According to PW91, cubic silicon (Si) [Ia-3] has an atomic volume of 19 A^3/atom. In experiments on it, the volume is 18.26 Å³/atom (diffraction).